We ran r2SCAN+D3(BJ)-ATM on In5GaAs3PSb2 [P1] (+2.4% biaxial strain parallel to (010), zero out-of-plane strain) and found that its energy relative to the unstrained cell is 11.90 meV/atom and its mean in-plane stress, positive in tension is 2.643 GPa.

We ran TPSS on InSn intermetallic [P4/mmm] and found that its volume is 26.7 Å³/atom.

When MgZrIrTl intermetallic [F-43m] is calculated with SG4, the lowest optical phonon at the zone centre (negative if imaginary) is 119.3 cm⁻¹ and the birefringence (extraordinary less ordinary index) is 0.000.

When the magnesium zirconium nitride MgZrN2 [R-3m] (P = 5 GPa) is calculated with sX-LDA, the computed smallest direct gap is 2.862 eV.

When rhombohedral perovskite KNbO3 (applied [11-20]–[1-100] shear of +4.5%) is calculated with BLYP, the energy relative to the unstrained cell is 5.337 meV/atom and the shear stress is 2.750 GPa.

When ordered WSe1.5Te0.5 [P3m1] ((0001)-plane biaxial strain: +1.5%) is calculated with r2SCAN+rVV10, the strain normal to the (0001) plane is -0.663 %.

When AlBN2 [R3m] (P = 1.5 GPa) is calculated with DFT (PBEsol), the volume is 8.1 Å³/atom.

We ran DFT (PBEsol) on the zirconium tantalum carbide ZrTaC2 [R-3m] and found that its resistivity times mean free path, ρλ (in the basal plane) is 10.83 10⁻¹⁶ Ω m² and its resistivity times mean free path, ρλ (along c) is 9.643 10⁻¹⁶ Ω m².

When ordered Hg0.2Zn0.8Te [R3m] is calculated with HSE06 hybrid DFT, the lowest optical phonon at the zone centre (negative if imaginary) is 23.26 cm⁻¹.

We ran rVV10 on the indium gallium fluoride In2GaF5 [I4mm] (+2% strain applied along the [110] axis) (remark: without LO-TO splitting) and found that its highest zone-center phonon frequency is 557 cm-1.

When Ca2La4Sn2CN [I4/mmm] is calculated with HISS, the lowest optical phonon at the zone centre (negative if imaginary) is 38.26 cm⁻¹.

When ordered GeS0.2Te0.8 [R3m] is calculated with r2SCAN meta-GGA (remark: without LO-TO splitting), the highest zone-center phonon frequency is 290 cm-1.

When MoCu2 intermetallic [Cmcm] (lattice fixed to that of TiCu2) is calculated with DFT (PBEsol), the density of states within about 0.4 eV of the Fermi level is 0.835 states/eV per atom, the Drude plasma energy (mean over directions) is 3.992 eV and the resistivity times mean free path, ρλ (mean over directions) is 10.12 10⁻¹⁶ Ω m².

When ordered Ga0.75Al0.25Sb [Amm2] is calculated with PET-OMat-S (machine-learned potential), the volume is 30.1 Å³/atom.

Measurements on CoAs2 (P21/c) find a volume of 15.42 Å³/atom (diffraction). When clinosafflorite (CoAs2) is calculated with PET-OMat-S (machine-learned potential), the volume is 15.7 Å³/atom.

When the scandium titanium tin nitride Sc3TiSn2N2 [P3m1] is calculated with HSE06 hybrid DFT (remark: doubtful: it includes the strain energy of another functional's geometry), the formation energy is -1.30 eV/atom.

When Ag2HgSnS4 [I-42m] is calculated with DFT-LDA (remark: doubtful: it includes the strain energy of another functional's geometry), the formation energy is -0.28 eV/atom.

We ran PET-OMAD-S (machine-learned potential) on AlTaW4 intermetallic [Cmmm] and found that its shear modulus (Hill average) is 94.77 GPa, its Young's modulus (Hill average) is 249.9 GPa, its Poisson's ratio (Hill average) is 0.319, its longitudinal speed of sound in a polycrystal is 4.648 km/s, its transverse speed of sound in a polycrystal is 2.398 km/s and its elastic Debye temperature is 318.3 K.

When GaAl4P3As2 [R3m] is calculated with DFT (PBEsol), the hole mass (harmonic mean over directions) is 0.264 m_e.

When CaLiBi [I4/mmm] is calculated with DFT (PBEsol), the density of states within about 0.2 eV of the Fermi level is 0.303 states/eV per atom.

When Nb2Co3Rh3 intermetallic [Fmmm] is calculated with r2SCAN meta-GGA, the density of states within about 0.4 eV of the Fermi level is 0.748 states/eV per atom, the highest zone-centre vibration of the computed cell is 273.8 cm⁻¹ and the energy of mixing from NbRh3 and NbCo3 in the Pm-3m structure is 35.68 meV/atom.

When herzenbergite (SnS) is calculated with MACE-MPA-0 (machine-learned potential) (remark: without LO-TO splitting), the highest zone-center phonon frequency is 281 cm-1.

When CsRbNaAlH6 [F-43m] ((001)-plane biaxial strain: +0.5%) is calculated with HSE06 hybrid DFT, the computed band gap is 3.18 eV.

When the copper germanide Cu5Ge [P2/m] is calculated with PET-MAD-S 1.6 (machine-learned potential), the volume is 12.1 Å³/atom.

We ran DD-PBE0 on BeZnSnSiAs4 [I-4] and found that its computed band gap is 1.12 eV.

When the zirconium molybdenum tungsten silicide Zr3MoW2Si3 [Amm2] is calculated with HSE06 hybrid DFT, the density of states within about 0.2 eV of the Fermi level is 0.684 states/eV per atom.

We ran MACE-MPA-0 (machine-learned potential) on ordered Sr0.5Ca1.5Bi3 [C2] and found that its shear modulus (Hill average) is 13.93 GPa, its Young's modulus (Hill average) is 36.90 GPa, its highest zone-centre vibration of the computed cell is 145.9 cm⁻¹, its energy of mixing from Ca2Bi3 and Sr2Bi3 in the Immm structure is 1.029 meV/atom, its Poisson's ratio (Hill average) is 0.324 and its longitudinal speed of sound in a polycrystal is 2.760 km/s.

When Y4Rh3Pd intermetallic [P4/mmm] is calculated with PET-OMat-S (machine-learned potential) (remark: without LO-TO splitting), the highest zone-center phonon frequency is 208 cm-1.

We ran DFT-LDA on Y3PdAg2 [P-3m1] and found that its density of states within about 0.2 eV of the Fermi level is 0.671 states/eV per atom.

We ran HSE06 hybrid DFT on Ni3Sn-type Ti3In (remark: doubtful: it includes the strain energy of another functional's geometry) and found that its formation energy is -0.15 eV/atom.

When TaNiCo2Cu2 intermetallic [Imm2] is calculated with DFT (PBEsol), the density of states within about 0.4 eV of the Fermi level is 0.946 states/eV per atom, the spin polarisation near the Fermi level is -28.52 %, the shear modulus (Hill average) is 97.30 GPa, the Young's modulus (Hill average) is 254.9 GPa, the highest zone-centre vibration of the computed cell is 440.9 cm⁻¹ and the largest spin moment on one atom is 0.729 μB.

We ran r2SCAN meta-GGA on Ti2Bi intermetallic [I4/mmm] ((100)-plane biaxial strain: +1%) and found that its lattice constant c is 14.41 Å, its density is 8.201 g/cm³, its mean distance to the nearest neighbour is 2.927 Å, its shortest distance from Bi to its first shell of neighbours is 2.927 Å, its longest distance from Bi to its first shell of neighbours is 2.980 Å and its strain normal to the (100) plane is -1.435 %.